Formula  Symmetry  Theory  Remark  Result  experiment
RbLaPdO3  C2/m  r2SCAN  -  magnetization M 0.00 μ_B/atom  -
TlLaGeCl6  P3  r²SCAN+rVV10  without LO-TO splitting  maximum zone-center phonon frequency (no LO-TO splitting) 284 cm^-1  -
Sr$_2$GeSe$_4$  P2$_1$  r²SCAN+rVV10  -  dn_avg/dP 30.44 10⁻³ per GPa; largest stress-optical coefficient 28.37 per TPa; largest longitudinal-mode acousto-optic figure of merit 70.7 10⁻¹⁵ s³/kg; maximum Brillouin figure of merit n⁷p²/(ρv) 743 10⁻⁹ m² s/kg  -
BiTaOF6  P21  HSE06  -  computed energy gap 5.94 eV  -
LiN3  R-3m  r2SCAN  -  magnetization M 0.15 μ_B/atom  -
Ba2Cu2HfSe5  C2/m  r²SCAN+rVV10  -  static dielectric constant 27.2  -
Ge$_3$TeS$_2$  Pnma  r2SCAN  without LO-TO splitting  maximum zone-center phonon frequency (no LO-TO splitting) 318 cm^-1  -
MgTi5N6  C2/m  r2SCAN  -  E$_{form}$ -1.83 eV/atom  -
cesium silver chloride (Cs$_5$AgCl$_4$)  P4/mmm  r2SCAN  -  static dielectric constant 8.0  -
Sr3SiO  R-3c  HSE06  -  computed energy gap 0.63 eV  Sr3SiO (Pnma): band gap 0.84 eV (powder, diffuse reflectance)
NaAlSe2  I4/mcm  DD-r²SCANH with spin-orbit coupling  -  offset of the lowest direct gap above the band gap computed with DD-r²SCANH 0.18 eV  -
Ba$_2$PdAl$_7$ intermetallic  P4mm  r2SCAN  -  width of the energy window where the principal components of Re ε differ in sign 0.00 eV; chroma C* 3; lightness L* 81; CIELAB a* -1; b* 3; smallest principal plasma frequency ħω_p 3.16 eV  -